Calculated properties

Li2TiO3 in C2/c; r²SCAN; volumetric mass density: 3.54 g/cm3; formation energy ΔE_cp relative to the most competing phases: 6 meV/atom; cohesive energy E_c: 5.59 eV atom⁻¹ [lab value: Li2TiO3 (β, C2/c): density = 3.411 g/cm³ (ceramic, biphasic sample, nominal 90 mol% Li2TiO3 in Li4SiO4, XRD Rietveld refinement)]
BaFe2O4 in C2; r2SCAN+rVV10; highest magnetic moment on any atom: 3.47 μ_B; magnetization: 0.00 T; energy gain of the FM state over the most stable alternative spin configuration: -459 meV per magnetic atom [lab value: BaFe2O4 (gamma, stuffed tridymite, orthorhombic Cmc2_1, Cmc21): ordered moment = 3.74 μB (for Fe, 300 K, neutron powder diffraction)]
K2Mn3O4 (potassium manganese oxide) in #72; a learned potential; energy of the lowest competing structure found in a search relative to this crystal (both relaxed with a machine-learning potential, not DFT): -13 meV/atom
Cr-Ir compound CrIr3 in #221; GGA-PBE; magnetization M: 0.30 μB/atom
KMnCrCl6 (potassium manganese chromium chloride) in #7; GGA-PBE; volumetric mass density: 2.67 g/cm3; formation energy ΔE_cp relative to the most competing phases: 88 meV/atom; cohesive energy E_c: 3.21 eV atom⁻¹
HgZn2Cl6 (mercury zinc chloride) in #12, gap: HSE06, wavelength: 589, thickness: 500; r2SCAN+rVV10 with independent particles and HSE06's gap, at 589 nm; refractive index at 589 nm (for photon energies below the direct gap): 1.93; birefringence at 589 nm (if below the direct band gap): 0.123
CaZrSe2 (calcium zirconium selenide) in #194; HSE; computed minimum direct band gap: 0.97 eV; volumetric mass density: 5.35 g/cm3; formation energy ΔE_cp relative to the most competing phases: 187 meV/atom
Gd-Pt-Sn compound GdPt2Sn in #194; GGA-PBE; G: 45 GPa; Young's modulus (Y): 121 GPa
K4Cu3MnF12 (potassium copper manganese fluoride) in #131; r²SCAN; volumetric mass density: 3.89 g/cm3; formation energy ΔE_cp relative to the most competing phases: -1 meV/atom; cohesive energy E_c: 3.99 eV atom⁻¹
CsNiO2 (cesium nickel oxide) in #140; r²SCAN (remark: the magnetic order is undecided); magnetization M: 0.49 μB/atom
Mg4Co2SiO8 in #139; r2SCAN+U; computed bandgap: 3.34 eV
NaSr2TcH6 (sodium strontium technetium hydride) in #225; r²SCAN; ΔE_f: -0.53 eV atom⁻¹
BaPbFe2O6 in P4/mmm; r²SCAN; magnetization M: 0.80 μB/atom
KLi2P (potassium lithium phosphide) in #59; HSE; computed bandgap: 1.68 eV
Li-Sc-Pd compound LiScPd2 in #225; r²SCAN; magnetization M: 0.00 μB/atom
BaAgBr3 (barium silver bromide) in #62; HSEsol; atomic volume: 30.1 Å3/atom